| Compound | Space group | Case | experimental value | Functional | Remark | Result |
|---|---|---|---|---|---|---|
| HgCdTeSe | I2_12_12_1, no. 24 | - | - | the study of doping limits (r2SCAN+rVV10, against HSE06's band edges) | - | p-type doping limit above the valence-band top -0.19 eV; n-type doping limit below the conduction-band bottom -0.57 eV; lower doping limit -0.57 eV |
| SrCo2F6 | P-31m | - | - | r2SCAN+rVV10 | the magnetic order is undecided | net moment 0.67 μB/atom |
| MgAl2Ge2 | P-3m1, no. 164 | - | - | r²SCAN | - | energy of the cheapest swap of two unlike atoms 1.09 eV |
| body-centered cubic wolfram | - | - | volume 15.85 Å³/atom (diffraction) | r2SCAN+rVV10 | - | volume 15.8 Å³/atom |
| Al2WO6 | P4_2/mnm, no. 136 | - | - | r2SCAN+U | - | bulk modulus 242 GPa |
| Ni2ZrGe (10-12) | P6_3/mmc, no. 194 | - | - | r²SCAN | on (10−12), O next to Zr, H to Ge and Zr | barrier to splitting adsorbed H2O in r2SCAN 0.38 eV; transition-state energy for splitting H2O in r2SCAN -0.76 eV; energy of H2O's fragments side by side in r2SCAN -1.91 eV |
| Yb3PbO | Pm-3m, no. 221 | - | - | r²SCAN | - | shear modulus 49 GPa; Young's modulus 118 GPa |
| Ti6ON5 | C2/m, no. 12 | - | - | r2SCAN+rVV10 | - | shear modulus 179 GPa; Young's modulus 444 GPa |
| CaTi(BO3)2 | R-3, no. 148 | - | - | DD-RSH-CAM | - | calculated band gap 6.84 eV |
| Cu16Cd8Si7CSe24S8 (1 1 1) | Cm, no. 8 | - | - | r²SCAN | - | surface energy 0.41 J/m2 |
| Ba12La7TmTi8Nb8O60 | P3m1, no. 156 | - | - | HSE06 | 4f levels left out | calculated band gap with spin-orbit coupling 4.04 eV |
| Sc6Se5 | C2/m, no. 12 | - | - | r2SCAN+rVV10 | - | net moment 0.00 μB/atom |
| NbVC2 | R-3m, no. 166 | - | - | r²SCAN | - | density 6.88 g/cm³; energy above competing phases 84 meV/atom; cohesive energy 7.12 eV/atom; states at Fermi level 0.39 per eV per atom |
| MgBeSi2P4 | I-4, no. 82 | - | - | r2SCAN+rVV10 | - | calculated band gap 1.52 eV |
| PbIn2S4 | Pnma, no. 62 | - | PbIn2S4 (monoclinic): density 5.5 g/cm³ | r2SCAN+rVV10 | - | density 6.04 g/cm³; energy above competing phases -7 meV/atom; cohesive energy 3.73 eV/atom |
| Sm3Ni6Ga2 (3 1 0) | Im-3m, no. 229 | no spin | - | r²SCAN | - | surface energy 1.49 J/m2 |